Simulation summary

Cs1 F6 In2 Rb1 [I-4] by hybrid DFT (HSE06) => calculated smallest valence-to-conduction band separation at the same k-point 4.43 eV
Ac3 N1 S3 [R3c] by hybrid DFT (HSE06) => calculated smallest valence-to-conduction band separation at the same k-point 3.31 eV
O7 P2 Te1 [P1] by hybrid DFT (HSE06) => calculated smallest valence-to-conduction band separation at the same k-point 5.49 eV
As1 Li1 O3 [C2/c] by hybrid DFT (HSE06) => calculated smallest valence-to-conduction band separation at the same k-point 5.50 eV, volumetric mass density 3.46 g cm⁻³ [observed: density = 3.66 g/cm³ (single crystal, pycnometry)]
As1 Ga1 Si2 [I-42d] by hybrid DFT (HSE06) => calculated smallest valence-to-conduction band separation at the same k-point 1.23 eV, volumetric mass density 3.86 g cm⁻³, signed distance to the hull of all other phases (positive above) 235 meV per atom
CsIO2F4 [P-1] by hybrid DFT (HSE06) => calculated smallest valence-to-conduction band separation at the same k-point 5.10 eV
F6 Pb1 Pd1 [R-3] by hybrid DFT (HSE06) => calculated smallest valence-to-conduction band separation at the same k-point 3.77 eV
Cd1 I3 Li1 [P3m1] by HSE06+D3 => calculated smallest valence-to-conduction band separation at the same k-point 3.14 eV, volumetric mass density 5.11 g cm⁻³, signed distance to the hull of all other phases (positive above) 56 meV per atom
CaZn2Sb2 [P-3m1] by hybrid DFT (HSE06) => calculated smallest valence-to-conduction band separation at the same k-point 0.44 eV, volumetric mass density 5.33 g cm⁻³, signed distance to the hull of all other phases (positive above) -67 meV per atom [observed: band gap = 0.26 eV (polycrystal, thermal gap from the Seebeck maximum)]
Ag1 Cs1 Te1 [I4/mmm] by hybrid DFT (HSE06) => calculated smallest valence-to-conduction band separation at the same k-point 2.12 eV
Hf1 Lu1 O6 Ta1 [Pc] by DFT (r2SCAN) => calculated smallest valence-to-conduction band separation at the same k-point 4.36 eV
Ca2 I6 In1 Rb1 [P21/m] by hybrid DFT (HSE06) => calculated smallest valence-to-conduction band separation at the same k-point 3.99 eV
Ag1 Na1 O1 [I4/mmm] by DFT (r2SCAN) => calculated smallest valence-to-conduction band separation at the same k-point 1.74 eV
SrAlGeH [P3m1] by DFT (PBE) => calculated smallest valence-to-conduction band separation at the same k-point 1.29 eV
K3 Lu1 Sb2 [Ibam] by hybrid DFT (HSE06) => calculated smallest valence-to-conduction band separation at the same k-point 1.64 eV
Li2AuP [C2/c] by HSEsol => calculated smallest valence-to-conduction band separation at the same k-point 0.24 eV, volumetric mass density 5.70 g cm⁻³, signed distance to the hull of all other phases (positive above) 13 meV per atom
LiB3F10 [P1] by DFT (r2SCAN) => calculated smallest valence-to-conduction band separation at the same k-point 9.82 eV
Ca1 Hf1 N2 [P4/nmm] by hybrid DFT (HSE06) => calculated smallest valence-to-conduction band separation at the same k-point 2.85 eV
F6 Pb1 Sn1 [R-3] by hybrid DFT (HSE06) => calculated smallest valence-to-conduction band separation at the same k-point 7.14 eV, volumetric mass density 6.49 g cm⁻³
Cd1 Na2 Se2 [Pbcn] by r2SCAN+rVV10 => calculated smallest valence-to-conduction band separation at the same k-point 1.95 eV
Ag4 Ba1 S3 [P4/mmm] by hybrid DFT (HSE06) => calculated smallest valence-to-conduction band separation at the same k-point 1.02 eV
Li2 N2 Zr1 [P-3m1] by hybrid DFT (HSE06) => calculated smallest valence-to-conduction band separation at the same k-point 3.54 eV
F1 O2 Pa1 [Cmcm] by hybrid DFT (HSE06) => calculated smallest valence-to-conduction band separation at the same k-point 4.79 eV
spinel CdAl2O4 by r2SCANh => calculated smallest valence-to-conduction band separation at the same k-point 4.32 eV, volumetric mass density 5.25 g cm⁻³, signed distance to the hull of all other phases (positive above) 27 meV per atom